CaC2-type barium dioxide, N substitutional on O (N_O) | r2SCAN with HSE06 band edges | (0/+) charge transition level above the VBM: 1.30 eV | (0/+) charge transition level below the CBM: 2.51 eV | (-/0) charge transition level above the VBM: 2.68 eV | (-/0) charge transition level below the CBM: 1.14 eV
Sr₆SeS₅ (space group C2/m), S vacancy defect (Vac_S), Wyckoff position 4g (0, 0.33, 0), chemical potential limit giving the lowest defect formation energy | r2SCAN+rVV10 with HSE06 band edges (remark: further charges may be stable) | E_f(q = +2, E_F = E_VBM): -3.95 eV | E_f(q = +1, E_F = E_VBM): -2.38 eV | E_f(q = 0, E_F = E_VBM): 0.48 eV
CsSm(CO₃)₂ (space group C2/c), Sm-on-Cs antisite defect (Sm_Cs), growth conditions most conducive to defect formation | r2SCAN with HSE06 band edges (remark: further charges may be stable) | E_f(q = +2, E_F = E_VBM): -4.06 eV | E_f(q = +1, E_F = E_VBM): 0.52 eV | E_f(q = 0, E_F = E_VBM): 3.38 eV
Chevrel-phase SrMo₆S₈ | r²SCAN | d_NN(Mo–S): 2.39 Å | d_NN(Sr–S): 2.87 Å
HfO2 (space group Pca21), La on Hf's site next to Si on Hf's site | r²SCAN (remark: some electrons of La_Hf–Si_Hf(-3) may be the host's own) | metastable (3-/2-) charge transition level above the VBM: 4.46 eV
zinc ultraphosphate (space group P1̄), (010) surface, outermost layer half a layer of O, subsurface O, half a layer of O and P₂O₂ | r²SCAN | calculated E_g(surface): 4.36 eV
rock-salt PbSe (space group Fm-3m), Co on Pb's site, in the growth that favours it most | r2SCAN+rVV10 with HSE06 band edges | E_f(q = +1, E_F = E_VBM): 1.83 eV | E_f(q = 0, E_F = E_VBM): 1.10 eV | E_f(q = -1, E_F = E_VBM): 1.93 eV
CaMg₂Bi₂ (space group P3̄m1), Mg-on-Ca antisite defect (Mg_Ca), growth conditions most conducive to defect formation | r2SCAN+rVV10 with HSE06 band edges | E_f(q = 0, E_F = E_VBM): 0.10 eV
MgNb2O6 (space group Pbcn) | r²SCAN | formation energy per atom: -2.99 eV per atom; vs experiment: formation enthalpy -2576 kJ/mol (powder, DSC heat of reaction of MgO with Nb2O5)
orthorhombic yttrium(III) fluoride (space group Pnma), interstitial Al (Alᵢ) diffusion, singly positive | r²SCAN | migration energy along [0 1 0]: 0.82 eV | upper limit on E_mig for 3D diffusion: 1.03 eV
MgIn2SnAs4 (space group I-42m), In on Mg's site, in the growth that favours it most | r2SCAN+rVV10 with HSE06 band edges | midgap formation energy: -0.19 eV
HfZrAu₄ (space group P4/mmm), (110) surface, outermost layer HfZrAu₄, subsurface HfZrAu₄ | r²SCAN | shift of the outer Zr atoms toward the vacuum, relative to the slab midplane: 0.02 Å | shift of the outer Au atoms toward the vacuum, relative to the slab midplane: 0.01 Å | shift of the outer Hf atoms toward the vacuum, relative to the slab midplane: -0.06 Å
thorium nitride iodide (space group P4/nmm), N vacancy defect (Vac_N) | r2SCAN+rVV10 with HSE06 band edges (remark: further charges may be stable) | spectral width of the emission at T = 300 K (h⁺ capture, initial q = +1): 0.40 eV
B20 RuGe (space group P2₁3), (100) surface, outermost layer Ru, subsurface Ge, from the bulk band edges | r²SCAN | electron affinity (EA): 4.48 eV
Sc₄SbTe₃ (space group I4/mmm), (001) surface, outermost layer Sc, subsurface 2 Te | r2SCAN+rVV10 | workfunction: 3.35 eV
La2BiO2 (space group I4/mmm), (101) surface, ending in half a plane of Bi over O | r²SCAN | shift of the outer Bi atoms toward the vacuum, relative to the slab midplane: -0.69 Å